Calculated properties

formula  space group  system  experiment  method  remark  result
monoclinic Zn<sub>2</sub>Cd<sub>3</sub>MgSe<sub>6</sub>  Cm  -1.5% biaxial strain parallel to (001)  -  r2SCAN  -  distance from Mg to its farthest first-shell neighbor 2.628 angstrom; ε<sub>⊥</sub> (normal to the (001) plane) 1.690 %
SrRhO6Br  P312  -  -  HSE06  -  atomic volume 13.2 Å³ per atom
monoclinic InSn<sub>2</sub>AgTe<sub>4</sub>  P2/m  +3% equibiaxial strain in (100), other strain components zero  -  HSE06  -  calculated band gap 0.00 eV
monoclinic C<sub>28</sub>H<sub>16</sub>N<sub>2</sub>  C2/c  under 6 GPa  C28H16N2 (C2/c) at ambient pressure: volume 10.38 Å³/atom (190 K, diffraction)  vdW-DF2  doubtful: the cell isn't fully relaxed  atomic volume 8.5 Å³ per atom
orthorhombic SnMnAgSe<sub>4</sub>  Imma  -  -  HSE06  -  DOS near E<sub>F</sub> (about ±0.4 eV) 0.205 states/eV per atom; degree of spin polarisation around E<sub>F</sub> 93.52 %; highest spin magnetic moment among all atomic sites 4.309 μ_B
orthorhombic Pb<sub>3</sub>Mg<sub>2</sub>Se<sub>3</sub>S<sub>2</sub>  Imm2  +1.5% [100] uniaxial strain  -  HSE06  -  calculated smallest direct gap 1.485 eV; energy difference ΔE with respect to the unstrained lattice 1.263 meV/atom; uniaxial normal stress (compression negative) 1.166 GPa
triclinic WCrZr<sub>10</sub>  P-1  +0.8% biaxial strain parallel to (001)  -  PBEsol  -  atomic volume 20.7 Å³ per atom
tetragonal V<sub>2</sub>Nb<sub>2</sub>Si<sub>4</sub>As<sub>3</sub>P  I4mm  -  -  MS1  -  DOS near E<sub>F</sub> (about ±0.4 eV) 0.224 states/eV per atom